First-principles data

TASK predicts that PtS2 in R-3m has a theoretical band gap of 1.81 eV. As measured, PtS2 (P-3m1) has a band gap of 0.7 eV (powder, quoted from Hulliger). DFT-HSE06 predicts that In2B6N5P3 in P3m1 (remark: doubtful: it includes the strain energy of another functional's geometry) has a formation energy from the elements of -0.02 eV per atom. mBJ gives LuScCu2O2Se2 in P4mm (uniaxial [110] strain of -4.5%) a strong-absorption onset (α = 10 μm⁻¹) of 2.529 eV, a reflectance at 589 nm of 25.54 %, a refractive index n (λ = 589 nm) of 3.043, a k (589 nm) of 0.001, a refractive index n (λ = 193 nm) of 2.626 and a k (193 nm) of 1.830. WC predicts that Mn2RuC6P6 in P-31m has a net spin moment of 0.00 μB/atom. DFT-PBEsol predicts that MgMnF6 in P312 has a cell parameter a of 4.769 angstrom, a c-axis length of 4.490 angstrom, a density ρ of 3.629 g/cm3 and an average nearest-neighbor distance of 1.838 angstrom. Experiment gives MgMnF6 (LiSbF6 type, R-3) a density of 3.39 g/cm³ (X-ray density). r2SCAN+rVV10 gives Ni12AlP3 in P4/mmm ((100) plane strained biaxially by +1.6%, remaining dimensions unchanged) a DOS within ~0.4 eV of EF of 0.771 states/eV per atom. DFT-r2SCAN predicts that Ti2TlN in R3m has a formation energy from the elements of -1.06 eV per atom. DFT-HSE06 predicts that V2CrIr9 in P4/mmm has a V/N of 13.7 Å³/atom. BEEF-vdW predicts that Ag2NiPbO4 in P2/m (keeping the Na2NiPbO4 lattice) has a DOS within ~0.2 eV of EF of 0.168 states/eV per atom, a spin polarisation near the Fermi level of 81.36 % and a highest spin magnetic moment among all atomic sites of 1.439 μ_B. WC gives CoNi in R-3m (remark: doubtful: it includes the strain energy of another functional's geometry) a formation energy from the elements of 0.01 eV per atom. DFT (LDA) gives LaPt2Ni in P4/mmm a theoretical band gap of 0.00 eV. DFT-HSE06 predicts that ordered ZnSe0.5Te0.5 in R3m (ordered R3m structure with 38% unlike-atom pairs) has a density ρ of 5.386 g/cm3, an average nearest-neighbor distance of 2.523 angstrom, a cell parameter a of 4.190 angstrom and a c-axis length of 82.07 angstrom. PET-OMat-S (machine-learned potential) predicts that LiAgAlInS4 in I-4 has a B0 of 47 GPa. DFT-HSE06 predicts that In2Al6AsPSb6 in Cm has a cell parameter a of 14.97 angstrom, a length of lattice vector b of 8.626 angstrom, a c-axis length of 8.668 angstrom, a density ρ of 4.454 g/cm3, an average nearest-neighbor distance of 2.572 angstrom and a β angle of the conventional unit cell of 125.1 °. HSE06+BSE gives CaInI3 in P21/m an index of refraction at 589 nm (excitons included) of 2.560. DFT-r2SCAN predicts that Au7Cu in Cmmm has a lowest optical phonon frequency at Γ (imaginary shown as negative) of 38.38 1/cm. optPBE-vdW predicts that LuHBrI in P3m1 (remark: doubtful: it includes the strain energy of another functional's geometry) has an E − E(P-3m1 order, 10% unlike pairs) of 0.003 meV/atom. r2SCAN+rVV10 predicts that PbBi2Te2Se2 in P2/m (+1.5% uniaxial strain along [100]) has an average electron effective mass of 0.25 m₀. AM05 gives ordered Ta0.5Nb0.5Rh3 in P4/mmm a DOS within ~0.2 eV of EF of 0.531 states/eV per atom. HSE06+D3(BJ) gives SbPS in P4/nmm (on the lattice of SbPSe) a DOS within ~0.2 eV of EF of 0.252 states/eV per atom. DFT-PBEsol gives ordered PbSe0.8Te0.2 in P63/mmc a formation energy from the elements of -0.36 eV per atom. DFT-PBEsol gives Cr3S4 in R-3 (at 4 GPa) a DOS within ~0.4 eV of EF of 0.600 states/eV per atom. DFT-PBEsol gives chalcopyrite AgGaS2 in I-42d (+1.6% biaxial strain in the (100) plane) an average electron effective mass of 0.13 m₀. OFR2 predicts that Ba2Ag2Pd2Sb3 in I-4m2 has a formation energy from the elements of -0.66 eV per atom.